First-principles data

At the r²SCAN level, Hg2 Lu1 Na1 O4 (P2/m) shows a formation energy of -1.8 eV per atom.
According to r2SCAN+rVV10, Pt1 Se1 Te1 (P3m1) has a formation energy of -0.4 eV per atom.
Experiment gives MnSe (Fm-3m) a formation enthalpy of -156 kJ/mol (give or take 0.054, at 298 K, by Knudsen effusion). At the r2SCAN+rVV10 level, alpha-MnSe (Fm-3m) shows a formation energy of -0.9 eV per atom.
At the r2SCAN+rVV10 level, LiSbS2 (Cc) shows a formation energy of -0.8 eV per atom.